Computed values

We ran DFT-r2SCAN on CaYTeSe in Cm and found that its lattice constant a is 7.339 Å, its lattice constant b is 4.234 Å, its lattice constant c is 7.503 Å, its density is 5.058 g/cm³, its mean distance to the nearest neighbour is 2.968 Å and its mean distance from Ca to its 6 nearest neighbours is 3.041 Å.

When CaAsS$_3$ in #148 is calculated with PET-OMAD-S+D3(BJ) (machine-learned potential), the shear modulus (Hill average) is 17.26 GPa, the Young's modulus (Hill average) is 43.49 GPa, the elastic constant C11 is 72.09 GPa, the elastic constant C12 is 24.83 GPa, the elastic constant C13 is 14.92 GPa and the elastic constant C33 is 36.70 GPa.

We ran HSEsol on ordered Sr$_{0.5}$Ca$_{0.5}$S$_2$ in #13 and found that its calculated smallest direct gap is 3.051 eV, its hole mass (harmonic mean over directions) is 0.586 m_e, its shear modulus (Hill average) is 19.17 GPa, its Young's modulus (Hill average) is 50.76 GPa, its Poisson's ratio (Hill average) is 0.324 and its longitudinal speed of sound in a polycrystal is 4.989 km/s.

We ran PET-OMAD-S+D3(BJ) (machine-learned potential) on 2H-GaAs (+3% biaxial strain parallel to (11$\bar{2}$0)) and found that its energy relative to the unstrained cell is 17.38 meV/atom and its mean in-plane stress, positive in tension is 4.069 GPa.

We ran DFT-r2SCAN on D1a MoNi$_4$ and found that its density of states within about 0.2 eV of the Fermi level is 0.982 states/eV per atom, its Drude plasma energy (mean over directions) is 3.247 eV, its Drude plasma energy (along c) is 3.796 eV, its resistivity times mean free path, ρλ (mean over directions) is 11.01 10⁻¹⁶ Ω m², its resistivity times mean free path, ρλ (in the basal plane) is 12.54 10⁻¹⁶ Ω m² and its resistivity times mean free path, ρλ (along c) is 8.839 10⁻¹⁶ Ω m².

When ZrTa2C in Cmmm (+2% biaxial strain in the (001) plane) is calculated with HISS, the lowest optical phonon at the zone centre (negative if imaginary) is 129.0 cm⁻¹.

When ordered PtSe$_{0.5}$S$_{0.5}$ in #69 (uniaxial [100] strain of -1.5%) is calculated with GLLB-SC, the calculated smallest direct gap is 0.493 eV.

We ran MACE-MPA-0+D3(BJ) (machine-learned potential) on CaTiO3 in R-3 and found that its volume is 12.1 Å³/atom. When CaTiO3 (Pnma) is measured, the volume is 11.17 Å³/atom (298 K, diffraction).